Computed values

- CoNiIn₂(110) surface in P4/mmm, 4.3 Å thick: DFT-LDA surface formation energy 1.33 J m-2
- ordered NaTa₀.₅Nb₀.₅O₃ in R3: SevenNet-l3i5 (machine-learned potential) C44 41.61 GPa, highest Γ-point phonon frequency of the simulation cell 892.0 cm^-1, Poisson's ratio from the Hill-averaged bulk and shear moduli 0.295, longitudinal wave speed cL in a polycrystal 5.655 km/s, transverse sound velocity vt of the polycrystalline aggregate 3.048 km/s, Debye characteristic temperature from elastic data 437.7 K
- metallic silver (Ag) in Fm-3m, (111) surface plane, 12.0 Å thick: r²SCAN+rVV10 workfunction 4.48 eV; vs expt.: work function = 4.72 eV (fcc, (111) face, photoelectric measurement)
- CaIn₂Si₂ in P2, germanium on the silicon site (Ge(Si)) (5-fold site), 1 of 12 replaced: DFT (PBEsol) lattice parameter a 4.350 angstrom, lattice parameter b 7.167 angstrom, lattice parameter c 4.362 angstrom, mean dopant–neighbour distance over the 5 closest atoms 2.780 angstrom, relative change in volume per atom 0.240 %
- YAlIn₂N₄ in Cmmm: DFT (PBE) cell volume per atom 12.3 Å^3/atom
- CrB-type NbB in Cmcm, N substituting for B, 1 in 14: DFT (PBEsol) substitutional energy 1.66 eV
- zirconium trialuminide (ZrAl₃) in C2/m, neutral boron interstitial (Bᵢ), supercell size: 32 atoms, chemical potential limit: Al-rich: LAK (remark: doubtful: it includes the strain energy of another functional's geometry) formation energy 1.53 eV
- TiNiGe₂(100) surface in Pmn2₁, 7.7 Å thick: DFT (PBEsol) N(E) within ~0.2 eV of EF 0.614 states/eV per atom
- wurtzite cadmium(II) selenide: PBE+D4 cell volume per atom 28.9 Å^3/atom; vs expt.: volume = 28.05 Å³/atom (diffraction)
- InGa₂P₃(110) surface in Cmc2₁, 3.9 Å thick: DFT (r2SCAN) surface formation energy 0.59 J m-2
- Sn2SSe in R-3m, (11-20) surface, 8.3 Å film: DFT (r2SCAN) ionisation energy 4.66 eV
- ScGaAlN3 in P3m1, neutral Al vacancy (site 2 of 2), 36-atom cell, from the pure elements: PW91 (remark: doubtful: it includes the strain energy of another functional's geometry) formation energy 7.79 eV